| Crystal | Space group | Case | Method | Remark | Highest Γ-point phonon frequency [cm⁻¹] | measured |
|---|---|---|---|---|---|---|
| rhombohedral SnCu2Sb | #166 | - | MACE-MPA-0 (machine-learned potential) | without LO-TO splitting | 128 | - |
| tetragonal TaZrSi | #139 | - | PET-MAD-S 1.6 (machine-learned potential) | without LO-TO splitting | 329 | - |
| orthorhombic AlFe | #74 | at 4 GPa | DFT-HSE06 | doubtful: the cells may differ in a second way, such as a distortion that only some of them made, so their differences needn't come from the stated change; without LO-TO splitting | 360 | - |
| monoclinic CuC4N2H4Cl2 | #12 | at 3 GPa | HSE06+D3(BJ) | without LO-TO splitting | 3279 | - |
| Ba2HfMnO6 | Fm-3m | - | DFT-PBEsol | not the ground state; without LO-TO splitting | 756 | - |
| orthorhombic CuNiRhHf | #47 | -0.8% biaxial strain in the (001) plane | PET-OMat-S (machine-learned potential) | without LO-TO splitting | 231 | - |
| tetragonal ZnAgAsSe4 | #82 | - | DFT-PBEsol | without LO-TO splitting | 273 | - |
| δ′-NbN | - | - | DFT-r2SCAN | without LO-TO splitting | 665 | - |
| hexagonal VWSi2 | #187 | - | PET-OMAD-S (machine-learned potential) | without LO-TO splitting | 445 | - |
| orthorhombic Mg2Cd3STe4 | #44 | - | DFT-PBEsol | without LO-TO splitting | 287 | - |
| tetragonal Ge2N2S | #139 | - | DFT-PBEsol | without LO-TO splitting | 676 | - |
| WMoSSe3 | P3m1 | - | GFN1-xTB (tight binding) | doubtful: it relaxed to a cell whose proportions differ from the given one's by over 8%; without LO-TO splitting | 370 | - |
| Ba2CdCaSe4 | P2/m | on the lattice of Ba2SrCaSe4 | DFT-PBEsol | without LO-TO splitting | 182 | - |
| tetragonal GaZn2EuSi | #107 | - | PET-OMat-S (machine-learned potential) | without LO-TO splitting | 322 | - |
| monoclinic Pb3CdSe2STe | #8 | - | DFT-r2SCAN | without LO-TO splitting | 265 | - |
| Ta3W2Cu | P4/mmm | - | DFT-HSE06 | without LO-TO splitting | 193 | - |
| Li2InGaS4 | I-4 | - | DFT-PBEsol | without LO-TO splitting | 391 | - |
| monoclinic SnHgLi2SeTe3 | #8 | +0.8% uniaxial strain along [010] | DFT-r2SCAN | without LO-TO splitting | 349 | - |
| monoclinic Cd4BeMgSe2Te4 | #5 | +1% uniaxial strain along [010] | DFT-PBEsol | without LO-TO splitting | 424 | - |
| tetragonal Y3Si2 | #127 | - | DFT-HSE06 | without LO-TO splitting | 311 | - |
| Sn2GeSSe5 | P3m1 | - | r2SCAN+D3(BJ) | without LO-TO splitting | 327 | - |
| GeSi7 | P-4m2 | - | DFT-PBEsol | without LO-TO splitting | 500 | - |
| trigonal PtO2 | #164 | on the lattice of NiO2 | LDA+U | doubtful: it relaxed to a cell whose proportions differ from the given one's by over 8%; without LO-TO splitting | 646 | unstrained PtO2 (α, P-3m1): highest zone-centre phonon = 560 cm⁻¹ (Eg, highest of Raman-active modes only, Raman scattering) |
| rhombohedral MgS | #160 | - | PET-MAD-S 1.6 (machine-learned potential) | without LO-TO splitting | 381 | MgS (Fm-3m): highest zone-centre phonon = 240 cm⁻¹ (infrared spectroscopy) |
| rhombohedral ZnB2GeO6 | #148 | - | SevenNet-0 (machine-learned potential) | without LO-TO splitting | 1196 | - |
| orthorhombic AlHg2KS4 | #23 | at 0.5 GPa | DFT-r2SCAN | without LO-TO splitting | 438 | - |
| spinel V2MgO4 | - | +3% biaxial strain in the (001) plane | DFT-r2SCAN | not the ground state; doubtful: the result may have an error that comes from the set-up or the analysis; without LO-TO splitting | 677 | - |
| cubic CuAuTiMg | #216 | - | DFT-PBEsol | without LO-TO splitting | 286 | - |
| V4AgCuC2 | P-6m2 | - | PET-MAD-S 1.6 (machine-learned potential) | without LO-TO splitting | 719 | - |
| orthorhombic Al2InAs3 | #31 | - | PET-OMAD-S (machine-learned potential) | without LO-TO splitting | 357 | - |
| rhombohedral In5As4Sb | #160 | - | DFT-r2SCAN | without LO-TO splitting | 223 | - |
| cubic AlCo2Si | #225 | -0.8% biaxial strain in the (110) plane | vdW-DF2 | without LO-TO splitting | 338 | - |